Simulation summary

- magnesium zinc oxide (Mg₂ZnO₃) (No. 164), -1.2% isotropic strain within the (0001) plane: PBE0@PBE computed minimum direct band gap 5.718 eV
- InGa7N8 (P3m1): PBE computed minimum direct band gap 1.058 eV
- ordered Si₀.₅Ge₂.₅N₄ (No. 6), under +1.5% shear between [010] and [001]: PBE computed minimum direct band gap 2.154 eV
- 2H-Si₀.₅Ge₀.₅: HSE06 computed minimum direct band gap 1.117 eV
- sodium scandium hafnium oxide (NaScHf₂O₆) (No. 121), at a pressure of 16 GPa: optB88-vdW computed minimum direct band gap 3.350 eV
- ordered ZnTe₀.₂₅S₀.₂₅Se₀.₅ (No. 156), +2% isotropic strain within the (0001) plane: LDA computed minimum direct band gap 0.399 eV
- rock-salt PbTe (No. 225): HSE06@PBE computed minimum direct band gap 0.974 eV [measured: smallest direct gap 0.32 eV (rocksalt, 300 K)]
- cubic BN, at a pressure of 3 GPa: GFN1-xTB (tight binding) computed minimum direct band gap 9.939 eV [measured: BN (hexagonal (layered), P63/mmc): smallest direct gap 6.42 eV (film, 300 K, photocurrent excitation spectroscopy)]
- Na₄SeSO₈ (No. 22), ε = -3.6% along [100], all other strain components zero: optB86b-vdW computed minimum direct band gap 4.165 eV
- lanthanum scandium oxide (LaScO₃) (No. 167), at the lattice parameters of LaLuO₃: HSE06 computed minimum direct band gap 5.468 eV [measured: unstrained LaScO3 (Pnma): band gap 6.0 eV (onset of optical conductivity)]
- cesium sodium scandium iodide (Cs₂NaScI₆) (No. 225): HSE06 computed minimum direct band gap 3.448 eV [measured: optical gap 3.1 eV (powder, diffuse reflectance)]
- ordered Rb₀.₅K₀.₅H₂N (No. 6), [100] axis strained uniaxially by +0.75%: r²SCAN computed minimum direct band gap 2.595 eV
- defect chalcopyrite ZnIn₂Se₄, -2% isotropic strain within the (001) plane: PBE+D3(BJ) computed minimum direct band gap 0.968 eV [measured: unstrained ZnIn2Se4 (thiogallate, I-4): smallest direct gap 1.82 eV (300 K, optical)]
- ordered In₀.₂₅Ga₀.₇₅N (No. 156): LDA computed minimum direct band gap 0.553 eV [measured: In0.25Ga0.75N (alloy, wurtzite, P63mc): band gap 2.71 eV (film, spectroscopic ellipsometry)]
- rubidium palladium chloride (Rb₂PdCl₄) (No. 123), +2.4% isotropic strain within the (001) plane: PBE0 computed minimum direct band gap 3.908 eV
- rock-salt CsCl, at a pressure of 2 GPa: GW (G0W0@PBE) computed minimum direct band gap 7.741 eV [measured: CsCl (CsCl type, Pm-3m) at ambient pressure: band gap 8.3 eV (mostly low-temperature values)]
- calcium tin sulfide (Ca₂SnS₄) (No. 40), at the lattice parameters of Sr₂SnS₄: PBEsol computed minimum direct band gap 2.281 eV
- cubic BAs: GW (G0W0@LDA) computed minimum direct band gap 4.201 eV [measured: smallest direct gap 4.12 eV (zinc blende, 300 K, spectroscopic ellipsometry)]
- silver sodium fluoride (AgNaF₂) (No. 166): HSE06@PBE computed minimum direct band gap 3.611 eV
- ordered W₀.₂₅Mo₀.₇₅S₂ (No. 187), +1% isotropic strain within the (0001) plane: HSE06@PBE computed minimum direct band gap 2.012 eV
- SnHfSiO₆ (No. 3), -1% isotropic strain within the (001) plane: HSE06@PBE computed minimum direct band gap 5.162 eV
- Ga2Al4PAs5 (Cm): r²SCAN computed minimum direct band gap 1.500 eV
- t-ZrO₂, [110] axis strained uniaxially by +1%: PBE0@PBE computed minimum direct band gap 6.822 eV [measured: ZrO2 (tetragonal, P42/nmc): smallest direct gap 5.87 eV (film, nanostructure, 5 nm layers in Al2O3 nanolaminate, Al2O3 absorption subtracted, optical transmission and reflection)]
- AlPO₄ (No. 82): WC computed minimum direct band gap 5.827 eV